Calculated properties

- bcc Ag: CHGNet 0.3.0 (machine-learned potential) V/N 18.0 A^3/atom [lab value: Ag (Fm-3m): volume = 16.87 Å³/atom (diffraction)]
- Ti2Fe4SnC in No. 123: PBEsol V/N 11.4 A^3/atom
- Ga6N3P2As in P3m1, +2.4% biaxial strain in the (0001) plane: PBEsol V/N 16.4 A^3/atom
- TaNbO4 in Pmmm, +1.2% uniaxial strain along [010]: r2SCAN V/N 11.9 A^3/atom
- BaZn2 in Imma, -3% biaxial strain in the (001) plane: PBE V/N 28.2 A^3/atom
- MgCd5S3Se3 in P3m1, -1% biaxial strain in the (0001) plane: PBE V/N 27.1 A^3/atom
- cubic CsGeI3 in Pm-3m: MACE-MPA-0 (machine-learned potential) V/N 43.7 A^3/atom [lab value: CsGeI3 (R3m): volume = 42.79 Å³/atom (293 K, diffraction)]
- InGaAlN3 in No. 8, -1.5% equibiaxial strain in (001): PBEsol V/N 12.1 A^3/atom
- LiW2O4 in No. 227, P = 6 GPa: PBEsol V/N 9.9 A^3/atom
- Ru2FeNiSi8 in No. 160: r2SCAN V/N 13.8 A^3/atom
- MgAl in No. 166: PBE V/N 19.5 A^3/atom
- vacancy-ordered double perovskite Cs2SnBr6 in No. 225: LDA V/N 32.3 A^3/atom
- ordered Sn0.625Si0.375 in No. 156: r2SCAN V/N 29.1 A^3/atom
- 3C-SiC in No. 216: Tersoff (force field) V/N 10.4 A^3/atom [lab value: volume = 10.35 Å³/atom (diffraction)]
- Ga3PO7 in R3m: MACE-MPA-0 (machine-learned potential) V/N 11.5 A^3/atom [lab value: volume = 10.98 Å³/atom (293 K, diffraction)]
- cubic GeTe in No. 225: SCAN V/N 26.0 A^3/atom [lab value: volume = 27.16 Å³/atom (diffraction)]